Computed values

Q: What does PBE+U give for orthorhombic KPdNiF5 [Imma, no. 74]?
A: The cell volume per atom is 15.2 A^3/atom.

Q: What does rigid-ion Morse (force field) give for orthorhombic ordered BaZr0.5Ti0.5O3 [Pmm2, no. 25] (uniaxially strained by +0.75% along [001]) (remark: doubtful)?
A: The cell volume per atom is 13.9 A^3/atom.

Task: estimate the SevenNet-0 (machine-learned potential) result for Na3TaNb2O9 [Cm] (remark: doubtful).
Answer: cell volume per atom 13.0 A^3/atom

Task: estimate the MACE-MPA-0 (machine-learned potential) result for Ag6Cu6Sn3Sb [Pmm2] (-3% biaxial strain in the (001) plane).
Answer: cell volume per atom 17.0 A^3/atom

Task: estimate the DFT-PBEsol result for tetragonal Pb2Ga [I4/mmm, no. 139].
Answer: cell volume per atom 26.1 A^3/atom

Task: estimate the DFT (LDA) result for AlB3As4 [Imm2] (at 4.5 GPa).
Answer: cell volume per atom 14.7 A^3/atom

Q: What does DFT-PBEsol give for orthorhombic VWC [Pmn2_1, no. 31] (uniaxially strained by +0.8% along [100])?
A: The cell volume per atom is 11.6 A^3/atom.

Q: What does MACE-MPA-0 (machine-learned potential) give for monoclinic ordered In0.75Al0.25N [Pc, no. 7]?
A: The cell volume per atom is 14.5 A^3/atom.

Q: What does DFT-PBE give for tetragonal ordered Ga0.4Al0.6Sb [I-4m2, no. 119] (at 6 GPa)?
A: The cell volume per atom is 27.3 A^3/atom.

Q: What does DFT-PBEsol give for ilmenite-type magnesium titanium trioxide (uniaxially strained by -1% along [11-20])?
A: The cell volume per atom is 10.2 A^3/atom.
When unstrained MgTiO3 (R-3) is measured, the volume is 10.26 Å³/atom (diffraction).

Q: What does PBE+D3(BJ) give for hexagonal silver aluminium oxide [P6_3/mmc, no. 194] (at 8 GPa)?
A: The cell volume per atom is 10.6 A^3/atom.
Measurements on AgAlO2 (P63/mmc) at ambient pressure find a volume of 11.09 Å³/atom (diffraction).

Q: What does DFT-PBEsol give for monoclinic NaBiV2O7 [C2, no. 5]?
A: The cell volume per atom is 15.0 A^3/atom.

Q: What does DFT (LDA) give for fluorite-type ScH2 [Fm-3m]?
A: The cell volume per atom is 8.5 A^3/atom.
In experiments on ScH2 (Fm-3m), the volume is 9.12 Å³/atom (diffraction).

Q: What does DFT-PBEsol give for cubic PbMgFeH6 [F-43m, no. 216]?
A: The cell volume per atom is 9.1 A^3/atom.

Task: estimate the PET-MAD-S 1.6 (machine-learned potential) result for monoclinic ordered In0.5Al0.5Sb [Cm, no. 8].
Answer: cell volume per atom 25.7 A^3/atom

Task: estimate the MACE-MPA-0 (machine-learned potential) result for monoclinic Zr4AgCu [C2/m, no. 12].
Answer: cell volume per atom 20.5 A^3/atom

Q: What does PBE+D3(BJ) give for rhombohedral ordered Hg0.5Cd0.5Te [R3m, no. 160]?
A: The cell volume per atom is 34.9 A^3/atom.

Q: What does DFT-PBEsol give for rhombohedral Na2BiSbO6 [R3, no. 146]?
A: The cell volume per atom is 12.4 A^3/atom.

Q: What does GFN1-xTB (tight binding) give for rhombohedral SnSi4CGe4 [R3m, no. 160]?
A: The cell volume per atom is 21.1 A^3/atom.

Q: What does CHGNet 0.3.0 (machine-learned potential) give for willemite-II Si3N4 [I-43d]?
A: The cell volume per atom is 9.8 A^3/atom.
Experimentally, Si3N4 (P63/m) has a volume of 10.39 Å³/atom (150 K, diffraction).

Task: estimate the DFT-PBE result for monoclinic Pb6SSe5 [C2/m, no. 12] (at 4 GPa).
Answer: cell volume per atom 27.5 A^3/atom

Q: What does DFT (LDA) give for orthorhombic Ta2VC3 [Immm, no. 71] (biaxial ε∥ = +1.5%, (100) plane)?
A: The cell volume per atom is 10.3 A^3/atom.

Q: What does PBE+U give for tetragonal Sr3VRuO7 [I4mm, no. 107]?
A: The cell volume per atom is 13.2 A^3/atom.

Task: estimate the DFT-PBE result for tetragonal SnZnO2 [P-4m2, no. 115].
Answer: cell volume per atom 15.7 A^3/atom